Calculated properties

compound & space group & case & method & remark & result & experiment \\
\hline
GeSiSn & Cm, no. 8 & - & DFT-PBEsol & - & mean atomic volume 25.3 Å3/atom & - \\
orthorhombic Bi2Se3 & Pnma & (100) surface, 5.8 Å film & optB86b-vdW & - & calculated band-gap energy 1.00 eV & bulk Bi2Se3 (tetradymite type, R-3m): band gap 0.28 eV \\
As$_2$Cu$_2$Mg$_3$Te & P4/mmm, no. 123 & neutral Te vacancy ($\mathrm{V_{Te}}$), 32-atom cell, from the pure elements & PET-OMat-S (machine-learned potential) & - & formation enthalpy 2.04 eV & - \\
theta-TaN & P-6m2 & (11-20) surface, 7.3 Å film & revPBE & - & N(E) within ~0.2 eV of E$_F$ 0.525 states/eV per atom & - \\
AlAs$_2$Ga$_3$P$_2$ (010) surface & Cm, no. 8 & 9.8 Å film & DFT-PBE & doubtful: it includes the strain energy of another functional's geometry & E$_{surf}$ 0.67 J/m2 & - \\
GeSbTi & - & thin (100)-oriented layer, about 7 Å thick, with Lu for the outermost Sb & DFT-PBEsol & - & ⟨d$_{NN}$⟩ 2.664 Å; height difference Δz between the highest and lowest atoms 6.008 Å; distance from a substituted site to the nearest host atom in the film 2.802 Å & - \\
Pt2Mo-type Ni$_2$V (010) surface & - & 3.6 Å film & DFT (r2SCAN) & - & magnetization M 0.84 μB per atom & - \\
CdMgO$_4$Zn$_2$ & Amm2, no. 38 & - & DFT-PBEsol & doubtful & average electronic part of the relative permittivity 5.096; polarization-averaged long-wavelength refractive index 2.257 & - \\
AlAsGaN & Pmm2, no. 25 & Si on the N site ($\mathrm{Si_{N}}$), 1 in 8 & DFT (r2SCAN) & - & substitution energy E$_{sub}$ 1.60 eV & - \\
MnNbP (010) surface & Pnma, no. 62 & 5.4 Å film & DFT (LDA) & - & E$_{vac}$ − E$_F$ 4.23 eV & - \\
ordered Cd$_{0.5}$Zn$_{0.5}$S (11$\bar{2}$0) surface & R3m, no. 160 & 7.9 Å film & vdW-DF-cx & - & EA 4.10 eV & - \\
ordered In$_{0.25}$Al$_{0.75}$P & I$\bar{4}$2m, no. 121 & - & DFT-PBEsol & - & lattice parameter a 5.568 Å; length of lattice vector c 11.12 Å; volumetric mass density 3.080 g cm⁻³; ⟨d$_{NN}$⟩ 2.387 Å; mean nearest-neighbour (NN) distance of phosphorus for a coordination number of 4 2.412 Å & - \\
ZrWSi & Ima2 & (010) surface, 9.4 Å film & DFT-PBEsol & - & N(E) within ~0.2 eV of E$_F$ 0.869 states/eV per atom & - \\
InS & Pnnm & - & DFT (r2SCAN) & - & lattice parameter a 4.707 Å; unit-cell parameter b 10.66 Å; length of lattice vector c 3.963 Å & a = 4.451, b = 10.65, c = 3.946 Å (orthorhombic, single crystal, 275 K, single-crystal X-ray diffraction, on the paper's own axes) \\
tin monoxide (SnO) & Pmn2$_1$, no. 31 & free-standing 2D crystal, 3 layers & PBEsol+D3 & - & ionisation energy 4.95 eV & SnO (P4/nmm): ionisation energy 4.65 eV (film, p-type, measured in air, photoelectron spectroscopy in air) \\
barium disilicide (BaSi$_2$) & P6/mmm, no. 191 & (11$\bar{2}$0) facet, 4.1 Å film & DFT (LDA) & - & N(E) within ~0.2 eV of E$_F$ 0.392 states/eV per atom & - \\
diamond-cubic Ge & Fd-3m & Ga substituting for Ge, 1 in 32 & DFT (r2SCAN) & - & N(E) within ~0.4 eV of E$_F$ 0.135 states/eV per atom & - \\
HfTi2N3 & P-3m1 & Mo substituting for Ti, 12.5% Mo & DFT (LDA) & - & N(E) within ~0.4 eV of E$_F$ 0.379 states/eV per atom & - \\
ordered Sc$_{0.75}$Ga$_{0.25}$N & Pm, no. 6 & O on the N site ($\mathrm{O_{N}}$) (next to 5 Sc), 1 in 16 & MACE-MPA-0 (machine-learned potential) & doubtful & substitution energy E$_{sub}$ -3.04 eV & - \\
PtAsBr & P3m1 & sheet, 3 layers & PBE+D3(BJ) & - & energy of cleavage 0.50 J/m2 & - \\
ordered Al$_{0.75}$Ga$_{0.25}$N & - & free-standing 2D crystal & DFT (r2SCAN) & doubtful: the cell and its end members may not have kept one structure & mixing energy relative to isostructural AlN and GaN sheets 2.654 meV per atom & - \\
zincblende boron phosphide (110) surface & F$\bar{4}$3m, no. 216 & 4.8 Å film & PET-OMAD-S (machine-learned potential) & - & E$_{surf}$ 2.23 J/m2 & - \\
orthorhombic Ag$_3$Sn (100) surface & - & 4.9 Å film & PBE+D3 & - & E$_{vac}$ − E$_F$ 4.38 eV & - \\
AlNbRu$_2$ (110) surface & Fm$\bar{3}$m, no. 225 & 8.7 Å film & DFT-PBEsol & - & N(E) within ~0.2 eV of E$_F$ 0.587 states/eV per atom & - \\